Computed values

With r2SCAN, we obtain for indium monoselenide (space group I4/mcm) (ε_[001] = -3%, uniaxial) a volume of 27.9 Å³/atom.

Calculations on orthorhombic zinc silicon nitride ((001)-plane biaxial strain: -0.5%) with PBE0@PBE yield a computed band gap of 5.69 eV.

With PBE, we obtain for Co2WCrO8 (space group P2) a largest spin moment on one atom of 1.841 μB.

With PBE, we obtain for Fe<sub>3</sub>Co<sub>4</sub>Ni<sub>2</sub>Si<sub>3</sub> (space group P-3m1) ((0001)-plane biaxial strain: +2%) a lattice constant a of 4.052 Å, a lattice constant c of 9.638 Å, a density of 7.328 g/cm³, a mean distance to the nearest neighbour of 2.390 Å, a shortest distance from Si to its first shell of neighbours of 2.355 Å and a longest distance from Si to its first shell of neighbours of 2.841 Å.

With revPBE, we obtain for tetrairon nitride (space group Pm-3m) (ε_[001] = +1%, uniaxial) a computed band gap of 0.00 eV.

With PBEsol, we obtain for Al<sub>5</sub>Co<sub>2</sub>MnPtNi (space group Pm) (using the Fe<sub>5</sub>Co<sub>2</sub>MnPtNi cell parameters) (remark: doubtful) a density of states within about 0.2 eV of the Fermi level of 0.391 states/eV per atom.

Calculations on HfTiOs<sub>2</sub>As<sub>2</sub> (space group Amm2) with PET-OMat-S (machine-learned potential) yield a volume of 16.0 Å³/atom.

Calculations on gray antimony (Sb) (ε_[1-100] = -2.25%, uniaxial) with LDA yield a computed band gap of 0.00 eV. In the lab, unstrained Sb (amorphous) shows a band gap of 0.1 eV.

With r2SCAN+SOC, we obtain for Zr<sub>3</sub>Si (space group P4<sub>2</sub>/n) (using the Ta<sub>3</sub>Si cell parameters) a density of states within about 0.4 eV of the Fermi level of 0.761 states/eV per atom.

With r2SCAN, we obtain for PbSe2O5 (space group P21/c) a lattice constant a of 4.569 Å, a lattice constant b of 9.533 Å, a lattice constant c of 12.53 Å, a density of 5.794 g/cm³, a mean distance to the nearest neighbour of 1.800 Å and a β of the conventional cell of 110.8 °. In experiments on PbSe2O5 (P21/c), a = 4.515 Å (295 K, diffraction structure determination, on the paper's own axes). In experiments on PbSe2O5 (monoclinic), the density is 5.93 g/cm³ (X-ray diffraction).

With LDA, we obtain for InBSb<sub>2</sub> (space group P-4m2) a formation energy of 0.39 eV/atom.

With SevenNet-l3i5 (machine-learned potential), we obtain for EuAgO<sub>2</sub> (space group R-3m) a lowest optical phonon at the zone centre (negative if imaginary) of 83.80 cm⁻¹.

With PET-OMAD-S (machine-learned potential), we obtain for K2NaGaP2 (space group Ibam) (-3% uniaxial strain along [010]) a volume of 24.7 Å³/atom. When unstrained K2NaGaP2 (Ibam) is measured, the volume is 25.56 Å³/atom (diffraction).

Calculations on strontium lanthanum gallate (space group I4mm) with PBE yield a hole mass (harmonic mean over directions) of 2.211 m_e.

Calculations on TaWSe<sub>2</sub>Te<sub>2</sub> (space group P-6m2) ((0001)-plane biaxial strain: +0.75%) with LDA yield a density of states within about 0.2 eV of the Fermi level of 0.809 states/eV per atom.

Calculations on TaSiC<sub>2</sub> (space group P6<sub>3</sub>mc) with PET-OMat-S (machine-learned potential) (remark: without LO-TO splitting) yield a highest zone-center phonon of 722 cm-1.